- NaBa₂MnH₆ in Fm3̄m, #225, NSP calculation: r²SCAN enthalpy of formation -0.40 eV atom⁻¹
- Sc(CN₂)F in Pmmm, #47: DD-r²SCANH excess of the smallest direct bandgap over the fundamental bandgap at the DD-r2SCANH level 0.00 eV
- Cs2ZrO2F2 in I4/mmm: r²SCAN+rVV10 mass per unit volume 5.34 g/cm^3, decomposition energy ΔEd (compound minus competing phases) 52 meV/atom, cohesive energy Ec 5.39 eV atom⁻¹
- K₂CoPt₃Te₆ in P3̄m1, #164: r²SCAN+rVV10 enthalpy of formation -0.54 eV atom⁻¹
- bismuth monochloride (BiCl) in C2/m, #12: r²SCAN+rVV10 conduction-band density of states effective mass 0.32 m0, effective electron mass mn* in the direction of lowest mass 0.16 m0, electron effective mass in the heaviest direction 1.46 m0, vertical energy gap from the conduction band edge to the next band up 0.12 eV, hole DOS mass 0.54 m0, lowest hole effective mass in any crystal direction 0.17 m0
- Sr2Pd2Cd in Immm: r²SCAN+rVV10 mass per unit volume 6.66 g/cm^3, decomposition energy ΔEd (compound minus competing phases) -9 meV/atom, cohesive energy Ec 3.41 eV atom⁻¹, DOS(EF) 0.45 per eV per atom
- zirconium diiodide (ZrI₂) in P6₃/mmc, #194: HSE06+D3 atomic volume 28.4 Å³ per atom [measured: ZrI2 (P21/m): volume 31.61 Å³/atom (diffraction)]
- ordered SrMg₁.₂Hg₀.₈P₂ in C2/m, #12: r²SCAN electron effective mass m* 0.44 m0
- scheelite-type erbium orthovanadate: r²SCAN static dielectric constant 15.5
- Hg₄TaCl₆ in Cmcm, #63: r²SCAN+rVV10 smallest principal value of ħω_p 0.23 eV, α_sol (flat surface) 58 %, plasmonic quality factor −ε1/ε2 at 633 nm 0.00, optical reflectance for 633 nm light 45 %, light transmittance τv of a layer of thickness 10 nm under daylight illumination 73 %, reflectivity difference ΔR between polarisations at λ = 633 nm 67 points
- Rh₃PbSn₂ in P6/mmm, #191: r²SCAN calculated electronic band gap 0.00 eV
- orthorhombic antimony selenide in Pnma, #62: r²SCAN+rVV10, averaged at 300 K avg. mh* 0.91 m0
- elpasolite Rb₂KGaF₆ in Fm3̄m, #225: r²SCAN (remark: without LO-TO splitting) ω_max(Γ) 549 cm-1
- CuZn₂ in I4₁/amd, #141, NSP calculation: r²SCAN atomic volume 12.9 Å³ per atom
- RbCu2Br3 in Cmcm: r²SCAN+rVV10 enthalpy of formation -0.90 eV atom⁻¹
- calcium metagermanate (CaGeO₃) in R3̄, #148: HSE06 enthalpy of formation -2.30 eV atom⁻¹ [measured: CaGeO3 (triclinic, P-1): formation enthalpy -2.6642 eV/atom (298 K)]
- Ba₂PaSbO₆ in R3, #146: HSE06 calculated minimum direct band gap 3.51 eV
- Ni8Bi8SI in P4: r²SCAN+rVV10 mass per unit volume 9.54 g/cm^3, decomposition energy ΔEd (compound minus competing phases) -3 meV/atom, cohesive energy Ec 3.70 eV atom⁻¹, DOS(EF) 0.51 per eV per atom
- TlPb2InS4 in Cmmm: r²SCAN, of the electrons alone, at long wavelengths birefringence Δn 0.210, refractive index (RI) 3.396
- P₂SeS₂ in C2, #5: r²SCAN+rVV10 mass per unit volume 2.85 g/cm^3, decomposition energy ΔEd (compound minus competing phases) 22 meV/atom, cohesive energy Ec 3.34 eV atom⁻¹
- ordered Cs₀.₂Li₀.₈Br₀.₂Cl₀.₈ in Amm2, #38: r²SCAN total magnetic moment per atom 0.00 μB per atom
- cobalt phosphosulfide (CoPS) in Pmn2₁, #31, temperature: 300: r²SCAN largest eigenvalue of κ_lat (r2SCAN, phonon BTE, T = 300 K) 84.08 W/m·K, smallest principal value of the lattice thermal conductivity tensor at 300 K from the Boltzmann transport equation with r²SCAN 54.59 W/m·K, κph anisotropy ratio (max/min, 300 K, r2SCAN-BTE) 1.54, isotopically pure average lattice thermal conductivity at 300 K (r2SCAN, BTE) 69.74 W/m·K, mean relative spectral width of the phonon modes at 300 K from Boltzmann transport theory at the r²SCAN level 0.1 %, wave-like tunneling fraction of the lattice thermal conductivity at 300 K from the Boltzmann transport equation with r2SCAN 0.0 %
- Bi₂HgSnF₅ in P1̄, #2: r²SCAN enthalpy of formation -1.91 eV atom⁻¹
- fcc lanthanum trihydride: r²SCAN total magnetic moment per atom 0.00 μB per atom